[WC+SOC] Bi2Pt in Fm-3m: theoretical bandgap energy = 0.00 eV [lab value: Bi2Pt (Pa-3): band gap 0 eV (a metal, no gap)]
[r2SCAN] Pb3CdS2Se2 in R3m, -1.5% uniaxial strain along [11-20]: cell volume per atom = 26.2 Å^3/atom
[HSE06] TlCdSbCl6 in P312: theoretical bandgap energy = 3.82 eV
[PBEsol] Si5C in Imm2, external pressure of 1.5 GPa: longest Si bond length in the first coordination shell = 2.334 angstrom, change in cell volume = -1.269 %
[HSE06] Mo2IrRh in P4/mmm, +2.4% biaxial strain in the (001) plane (remark: doubtful: differences from other cells or methods may come from unequal k-meshes, smearings or other settings; without LO-TO splitting): highest-frequency Γ mode without LO–TO splitting = 189 1/cm
[rev-vdW-DF2] ScSb3Se4Te2 in Pm: formation energy = -0.53 eV atom⁻¹
[r2SCAN] Ca2Hf3O8 (calcium hafnium oxide) in C2/m, [100], [010] shear strain component = +1.5% (remark: without LO-TO splitting): highest-frequency Γ mode without LO–TO splitting = 661 1/cm
[AM05] intermetallic LaAuCu2 in R3m (remark: doubtful: it includes the strain energy of another functional's geometry): formation energy = -0.30 eV atom⁻¹
[PBEsol] AgCdVSO3 in P1, constrained to the AgZnVSO3 lattice (remark: doubtful): mean distance between the cadmium site and the 3 closest atoms = 2.167 angstrom
[PBEsol] ScAuZnIn in F-43m: wavenumber of the lowest-lying optical phonon at the Brillouin zone centre (negative if imaginary) = 100.0 1/cm, conduction-electron mean free path at 300 K = 8.293 nm
[r2SCAN] IrPSe in P213: electron effective mass = 0.61 m_e
[PBEsol on HSE06 bands+SOC] Ga2BAs3 in I-4m2: directionally averaged electron mobility at 300 K = 208.6 cm² V⁻¹ s⁻¹, μn (⊥ c, T = 300 K) = 299.1 cm² V⁻¹ s⁻¹, c-axis electron mobility μn (300 K) = 27.66 cm² V⁻¹ s⁻¹, average electron mobility μe parallel to the strain plane at 300 K = 299.1 cm² V⁻¹ s⁻¹, mobility of electrons along the normal to the strained plane at T = 300 K = 27.66 cm² V⁻¹ s⁻¹, μp at 300 K (isotropic average) = 1192 cm² V⁻¹ s⁻¹
[PBEsol] FrAgO2 (francium silver oxide) in Cmcm: ΘD (elastic) = 150.1 K
[HSE06] AgPbBr2Cl in Pm: theoretical bandgap energy = 3.77 eV
[HSE06] cadmium diarsenide (CdAs2) in I4122: wavenumber of the lowest-lying optical phonon at the Brillouin zone centre (negative if imaginary) = 53.00 1/cm
[r2SCAN] intermetallic Ca3AgSn2 in P4/mmm: average DOS within approximately ±0.2 eV of the Fermi level = 0.444 states/eV per atom, Drude plasma energy ħω_p averaged over directions = 5.195 eV, bare in-plane plasma frequency ωp,ab = 6.110 eV, c-axis Drude plasma frequency = 2.509 eV, ρ × λ (directional average) = 16.08 10⁻¹⁶ Ω m², in-plane ρ0 × λ (⊥ c) = 12.25 10⁻¹⁶ Ω m²
[HSE06] Hf3ZrO (hafnium zirconium oxide) in Pm-3m (remark: without LO-TO splitting): highest-frequency Γ mode without LO–TO splitting = 428 1/cm
[EAM (force field)] intermetallic Ta2NiAl3 in R-3m (remark: doubtful: it relaxed to a cell whose proportions differ from the given one's by over 8%): G_Hill = 36.23 GPa, Hill Young's modulus EH = 98.99 GPa, elastic modulus C11 = 168.0 GPa, elastic modulus C12 = 97.12 GPa, elastic modulus C13 = 97.25 GPa, elastic modulus C33 = 194.1 GPa
[r2SCAN+rVV10] RhCoP (rhodium cobalt phosphide) in F-43m: cell volume per atom = 12.5 Å^3/atom
[PBEsol] Be3CdSeTe3 in R3m, constrained to the Be3ZnSeTe3 lattice (remark: without LO-TO splitting): highest-frequency Γ mode without LO–TO splitting = 570 1/cm
[r2SCAN+SOC] BaLiCuSi in R3m, on the lattice of BaPdCuSi: average DOS within approximately ±0.2 eV of the Fermi level = 0.365 states/eV per atom, mean Fermi speed = 4.828 10⁵ m/s
[LDA] Ti2PtIrCu2Al2 in P-4m2 (remark: doubtful: it includes the strain energy of another functional's geometry): formation energy = -0.73 eV atom⁻¹
[PBEsol] Cd2Sn2As2BiSb in C2, external pressure of 1 GPa: wavenumber of the lowest-lying optical phonon at the Brillouin zone centre (negative if imaginary) = 26.58 1/cm
[PET-OMAD-S (machine-learned potential)] Ta3TiCN3 in P4mm: formation energy = -1.21 eV atom⁻¹